Formula, Symmetry, Case, Theory, Remark, Result, experimental value
Co2 Mo1 Rh3, "P6̄m2, hexagonal", -, GGA-PBEsol, -, energy of formation 0.00 eV/atom, -
Bi2O2Se, I4/mmm, -1.6% uniaxial strain along [100], r²SCAN, -, volume 18.5 Å³/atom, unstrained Bi2O2Se (I4/mmm): volume = 18.49 Å³/atom (diffraction)
Ag2 Cu1 Fe1 O8 P2, "P4̄, tetragonal", uniaxially strained by +1.5% along [001], HSE06, doubtful: it relaxed to a cell whose proportions differ from the given one's by over 8%, net moment 0.36 μB/atom, -
Rh3Cu7, Cm, -, BEEF-vdW, -, density of states within about 0.2 eV of the Fermi level 0.769 states/eV per atom, -
Mg5 Pb1 Se4 Te2, "P3m1, trigonal", -, PBEsol+D3, -, hole mass (harmonic mean over directions) 0.521 m_e, -
Pt, -, -, r²SCAN, -, lattice constant a 3.944 Å; density 21.12 g/cm³; mean distance to the nearest neighbour 2.789 Å; shortest distance from Pt to its first shell of neighbours 2.789 Å; longest distance from Pt to its first shell of neighbours 2.789 Å, "a = 3.92 Å (fcc), density = 21.4 g/cm³ (fcc, 293 K)"
Ba2 La1 O6 Ta1, "R3̄, rhombohedral", uniaxially strained by +1.5% along [11̄00], GGA-PBEsol, -, volume 15.9 Å³/atom, -
benitoite-type BaSi₄O₉, -, -, TM, -, volume 12.3 Å³/atom, -